Calculated properties

formula & symmetry & case & theory & remark & result & observed \\
\hline
epsilon-TeI$_{4}$ & - & - & LAK & - & computed least direct gap 1.91 eV & - \\
thenardite-type Cd$_{2}$SiO$_{4}$ & - & - & PBEsol, Reuss's bound at 300 K, on the crystal relaxed again in that & - & bulk modulus 109 GPa & bulk modulus = 119.5 GPa (by diffraction, on a single crystal) \\
cubic BAs & F-43m, No. 216 & on the r2SCAN structure & r2SCANh & - & computed band gap 1.9 eV & band gap = 1.82 eV (zincblende) \\
Sr$_{2}$(VO)$_{3}$(SeO$_{3}$)$_{5}$ & Pnma, No. 62 & - & DFT (PBE) & in its own antiferromagnetic order & magnetic moment 0.0 μB per atom & - \\
NbN & Fm-3m & - & PBE+D3 & - & bulk modulus 328 GPa & bulk modulus = 319 GPa (on a polycrystal) \\
brannerite-type MgV$_{2}$O$_{6}$ & - & - & BEEF-vdW & it relaxed far from the starting structure & formation energy -2.5 eV per atom & formation enthalpy = -526.19 kcal/mol, or -2.5353 eV/atom (298 K) \\
CrCl3 & C2/m & - & r2SCANh & - & computed least direct gap 3.67 eV & optical gap = 3.1 eV (monoclinic layered, optical transmission) \\
GaP & - & - & B3LYP & - & elastic constant C33 132 GPa; elastic constant C44 70.1 GPa; elastic constant C66 70.1 GPa & C44 = 70 GPa \\
zircon TbVO$_{4}$ & - & - & HSE06 hybrid DFT & - & bulk modulus 138 GPa & bulk modulus = 122 GPa (zircon, powder, 300 K, high-pressure synchrotron XRD) \\
Lu & P6$_{3}$/mmc, No. 194 & - & r2SCANh & - & bulk modulus 50 GPa & bulk modulus = 47.6 GPa (CRC handbook value) \\
rock-salt MnO & Fm-3m, No. 225 & - & r2SCAN+D4 & - & spin moment of Mn 4.17 μB & ordered moment = 4.79 μB (for Mn) \\
α-P$_{4}$S$_{3}$ & - & - & r2SCANh & - & lattice constant a 10.718 Å; lattice constant b 9.837 Å; lattice constant c 14.390 Å & a = 10.456, b = 9.548, c = 13.625 Å (diffraction, on the paper's own axes) \\
distorted inverse spinel LiCuVO$_{4}$ & - & - & DFT (PBEsol) & - & lattice constant a 5.624 Å; lattice constant b 5.717 Å; lattice constant c 8.780 Å & a = 5.645, b = 5.8, c = 8.747 Å (X-ray diffraction, on the paper's own axes) \\
cubic HgF$_{2}$ & - & - & HSEsol & - & lattice constant a 5.491 Å & a = 5.54 Å (fluorite type) \\
inverse spinel NiFe$_{2}$O$_{4}$ & Imma, No. 74 & - & revPBE+D3 & D3 may have made this false & volume 10 Å³ per atom & - \\
rhombohedral InSe & - & - & r2SCAN meta-GGA & - & volume 31 Å³ per atom & - \\
BiCuOSe & P4/nmm, No. 129 & - & optB88-vdW & - & volume 18 Å³ per atom & - \\
rock-salt PbTe & - & - & DFT (PBEsol) & - & lattice constant a 6.442 Å & a = 6.5 Å (cubic) \\
V$_{5}$Ge$_{3}$ & I4/mcm, No. 140 & - & BLYP & - & magnetic moment 0.0 μB per atom & - \\
CuNb$_{3}$O$_{8}$ & P2$_{1}$/c, No. 14 & - & BLYP & - & volume 12 Å³ per atom & volume = 11.67 Å³/atom (diffraction) \\
jacobsite (MnFe$_{2}$O$_{4}$) & - & on the r2SCAN+U structure & CAM-B3LYP & - & computed least direct gap 4.43 eV & - \\
K$_{3}$Cu$_{3}$Th$_{2}$S$_{7}$ & Cmcm, No. 63 & - & BLYP & - & computed band gap 1.5 eV & optical gap = 2.49 eV (at an unstated temperature, by optical spectroscopy) \\
FeSi-type PtAl & - & - & revPBE & - & formation energy -1.0 eV per atom & formation enthalpy = -47.95 kcal/mol, or -1.04 eV/atom (298 K) \\
marcasite-type RuSb$_{2}$ & - & - & r2SCAN0 & - & volume 21 Å³ per atom & volume = 21.05 Å³/atom (diffraction) \\
tarapacaite (K$_{2}$CrO$_{4}$) & - & on the r2SCAN structure & RPA & - & formation energy -2.1 eV per atom & formation enthalpy = -1382.8 kJ/mol (298 K) \\
Mn$_{2}$SiO$_{4}$ & Pnma, No. 62 & - & PBE+U & - & bulk modulus 113 GPa & bulk modulus = 128.8 GPa (olivine, single crystal, 298 K, adiabatic, Hill average of single-crystal constants, resonance) \\
LuMnO3 & P63cm & - & PBE0 & - & spin moment of Mn 3.23 μB & ordered moment = 3.3 μB (for Mn, 10 K, neutron powder diffraction) \\
Tl$_{2}$Te$_{3}$ & Cc, No. 9 & - & HSE06+D3 & - & computed least direct gap 1.05 eV & Tl2Te3 (C2/c): band gap = 0.7 eV (single crystal, conductivity and Hall effect) \\
MnAl$_{2}$O$_{4}$ spinel & Fd-3m, No. 227 & - & r2SCANh & in its own antiferromagnetic order & magnetic moment 0.0 μB per atom & - \\
9R-BaRuO3 & R-3m & - & vdW-DF3-opt2 & the same as without the splitting, since it is a metal in vdW-DF3-opt2 & highest phonon at Γ with LO-TO splitting 657 cm⁻¹ & - \\
lacunar spinel GaV$_{4}$Se$_{8}$ & F-43m, No. 216 & - & rVV10 & - & formation energy -0.7 eV per atom & - \\
PdSn2 & I41/acd & - & r2SCAN+D4 & - & lattice constant a 6.508 Å; lattice constant c 24.471 Å & a = 6.49, c = 24.39 Å (low-temperature, tI48) \\